DFT results

Formula; Space group; System; Theory; Result; experiment
Na5ReO6; C2/m; -; DFT (PBE); "lattice parameter a 5.746 Å; lattice parameter b 9.841 Å; c-axis lattice parameter 5.669 Å; conventional-cell β 110.9 deg"; a = 5.688, c = 5.607 Å (on the paper's own axes)
Ag4OS; P-43m; F-for-O substitution (F_O), site fraction 1/4; DFT (PBEsol); "lattice parameter a 5.045 Å; average distance from the dopant site to its 4 nearest neighbors 2.220 Å; ΔV/V (per-atom volumes) 2.761 %"; -
Co3Rh3Ti2; P-4m2; Ni-for-Co substitution (Ni_Co) (next to 4 Co, 4 Rh and 4 Ti), doped with 16.7% nickel; DFT (PBE); "lattice parameter a 3.722 Å; c-axis lattice parameter 7.477 Å; average distance from the dopant site to its 12 nearest neighbors 2.608 Å; ΔV/V (per-atom volumes) 0.181 %"; -
GaAlIn4N6; Cm; -; DFT (PBE); "lattice parameter a 12.71 Å; lattice parameter b 3.424 Å; c-axis lattice parameter 8.147 Å"; -
HgZn2MgSe4; Pmm2; S-for-Se substitution (S_Se) (next to 2 Hg and 2 Zn), site fraction 1/16; DFT (PBE); "lattice parameter a 4.167 Å; lattice parameter b 8.287 Å; c-axis lattice parameter 5.976 Å; average distance from the dopant site to its 4 nearest neighbors 2.497 Å; ΔV/V (per-atom volumes) -0.888 %"; -
PbGeCSi; P3m1; As-for-Si substitution (As_Si) (4-fold site), 25% As-doped, under -2.4% (0001) epitaxial strain; DFT (PBEsol); "lattice parameter a 3.727 Å; c-axis lattice parameter 13.01 Å; average distance from the dopant site to its 4 nearest neighbors 2.467 Å; ΔV/V (per-atom volumes) 3.058 %"; -
NiAs-type CrTe; -; -; DFT (PBEsol); "lattice parameter a 4.057 Å; c-axis lattice parameter 6.040 Å; crystallographic density Dx 6.929 g/cc; ⟨dNN⟩ 2.787 Å; minimum distance between any two atoms 2.787 Å"; a = 3.981, c = 6.211 Å (NiAs type)
Ga2PtLi; Fm-3m; Mg-for-Ga substitution (Mg_Ga), site fraction 1/16; DFT (PBEsol); "lattice parameter a 6.114 Å; average distance from the dopant site to its 8 nearest neighbors 2.702 Å; ΔV/V (per-atom volumes) 0.751 %"; -
MoHfV2O8; Cmmm; Ti-for-vanadium substitution (Ti_V), site fraction 1/4; DFT (PBE); "lattice parameter a 6.637 Å; lattice parameter b 6.660 Å; c-axis lattice parameter 6.072 Å; average distance from the dopant site to its 6 nearest neighbors 1.995 Å; ΔV/V (per-atom volumes) 0.753 %"; -
Fe2Lu; Fd-3m; -; DFT (PBEsol); lattice parameter a 7.009 Å; a = 7.222 Å (C15 Cu2Mg type)
WTaS2Se2; P3m1; As-for-S substitution (As_S) (next to 3 Ta), site fraction 1/8; PBE+D3(BJ); "lattice parameter a 3.291 Å; c-axis lattice parameter 12.41 Å; average distance from the dopant site to its 3 nearest neighbors 2.575 Å; ΔV/V (per-atom volumes) 0.480 %"; -
GaBAsSb; R3m; -; DFT (PBEsol); "lattice parameter a 3.840 Å; c-axis lattice parameter 19.07 Å; crystallographic density Dx 5.670 g/cc; ⟨dNN⟩ 2.222 Å; minimum distance between any two atoms 2.078 Å"; -
Cu2SrSb2; P4/nmm; -; r2SCAN meta-GGA; "lattice parameter a 4.564 Å; c-axis lattice parameter 10.79 Å; crystallographic density Dx 6.772 g/cc; ⟨dNN⟩ 2.787 Å; minimum distance between any two atoms 2.568 Å"; a = 4.516, c = 10.901 Å (CaBe2Ge2-type tetragonal, 300 K, powder XRD)
TiBaO3; C2221; -; DFT (PBEsol); "lattice parameter a 5.709 Å; lattice parameter b 9.850 Å; c-axis lattice parameter 13.90 Å"; -
Au; -; -; DFT (PBE); "lattice parameter a 4.156 Å; crystallographic density Dx 18.23 g/cc; ⟨dNN⟩ 2.939 Å; average distance from Au to its 12 nearest neighbors 2.939 Å"; a = 4.08 Å (fcc), density = 19.3 g/cm³ (native gold)
SnSiO4; C2221; Ga-for-Sn substitution (Ga_Sn), site fraction 1/4; r2SCAN meta-GGA; "lattice parameter a 7.299 Å; lattice parameter b 7.189 Å; c-axis lattice parameter 7.287 Å; average distance from the dopant site to its 4 nearest neighbors 1.824 Å; ΔV/V (per-atom volumes) -1.034 %"; -